Computed values

tetragonal CdKP (space group P4/nmm, no. 129) was studied in r2SCANh, where its calculated band gap equals 1.5 eV.
Pd3Zn (space group Pm-3m) (-0.75% biaxial strain in the (001) plane) was studied in PET-OMAD-S (machine-learned potential), where its lowest optical phonon frequency at Γ (imaginary shown as negative) equals 135.5 cm-1.
monoclinic NiRh2CoLa2 (space group C2/m, no. 12) (uniaxial strain ∥ [010]: +1.6%, transverse dimensions constant) was studied in r2SCAN, where its calculated band gap equals 0.0 eV.
Within HSE06+D3, orthorhombic S (space group Cmcm, no. 63) is found to have a calculated minimum direct band gap of 2.054 eV.
Within PBEsol, trigonal GaLiCs2Cl6 (space group P-3m1, no. 164) is found to have a K0 of 14 GPa.
Within HSE06, hexagonal LiNaS2 (space group P-6m2, no. 187) is found to have a formation energy of -0.9 eV atom⁻¹.
Within PBEsol, tetragonal Ir2RuNb (space group P4/mmm, no. 123) is found to have an electron-phonon resistivity at 300 K of 9 μΩ·cm.
orthorhombic tridymite (SiO2) (space group C222_1, no. 20) (uniaxial strain ∥ [001]: -3%, transverse dimensions constant) was studied in PBEsol0, where its calculated minimum direct band gap equals 8.219 eV. Experiment gives unstrained SiO2 (P42/mnm) an optical gap of 8.75 eV (single crystal, 290 K, optical absorption threshold).
Within M06-SX, triclinic Sb2S3 (space group P-1, no. 2) is found to have a calculated band gap of 2.7 eV. When Sb2S3 (stibnite, Pnma) is measured, the band gap is 1.72 eV.
Within SevenNet-0 (machine-learned potential), Zn3CoN (space group P4/mmm) (remark: without LO-TO splitting) is found to have a highest optical phonon frequency at Γ of 664 cm-1.
monoclinic TaLuO4 (space group P2/c, no. 13) (uniaxial strain ∥ [010]: +2.4%, transverse dimensions constant) was studied in PBEsol, where its calculated minimum direct band gap equals 4.421 eV.
Ni2As (space group P4/nmm) was studied in r2SCAN, where its N(E) within ~0.2 eV of EF equals 0.846 states/eV per atom, its intraband plasma frequency ωp (isotropic average) equals 4.990 eV, its Drude ħω_p (ab-plane component) equals 5.178 eV, its c-axis unscreened plasma energy equals 4.590 eV, its mean ρ0 × λ over crystal directions equals 8.033 10⁻¹⁶ Ω m² and its bulk resistivity × MFP, basal plane equals 7.611 10⁻¹⁶ Ω m².